First-principles data

1. rock-salt NaCl (Fm-3m): PBE0 Debye temperature (ΘD) 313 K [measured: Debye temperature 281 K (rock salt)]
2. orthorhombic copper monotelluride: PBE0 Debye temperature (ΘD) 146 K
3. paraelectric cesium dihydrogen phosphate: r2SCAN0 Debye temperature (ΘD) 250 K
4. fluorite-type LuH2 (Fm-3m): r2SCAN0 Debye temperature (ΘD) 412 K [measured: Debye temperature 361 K]
5. spinel FeCr2S4 (Fd-3m): B3LYP Debye temperature (ΘD) 422 K [measured: Debye temperature 250 K (cubic spinel, Moessbauer Debye temperature, Moessbauer spectroscopy)]
6. Rh (Fm-3m): r2SCAN0 Debye temperature (ΘD) 533 K [measured: Debye temperature 480 K (low-temperature value)]
7. AlB2-type CrB2 (P6/mmm): r2SCANh Debye temperature (ΘD) 1018 K [measured: Debye temperature 570 K (calorimetric, low temperature, acoustic modes only convention, low-temperature heat capacity)]
8. Mo3Sb7 (molybdenum antimonide) (Im-3m, #229): PBE0 Debye temperature (ΘD) 277 K [measured: Debye temperature 283 K (polycrystal, calorimetric, relaxation calorimetry)]
9. Ba (barium) (Im-3m, #229): r2SCANh Debye temperature (ΘD) 107 K [measured: Debye temperature 110 K (low temperature)]
10. As2EuIn2 (P6_3/mmc, #194): HSE06 Debye temperature (ΘD) 254 K
11. KTaO3 (Pm-3m): HSE06+D3 Debye temperature (ΘD) 635 K [measured: Debye temperature 311 K (single crystal)]
12. A15 triniobium aluminide (Pm-3n, #223): HSE06 Debye temperature (ΘD) 213 K [measured: Debye temperature 283 K (calorimetric, low-temperature specific heat)]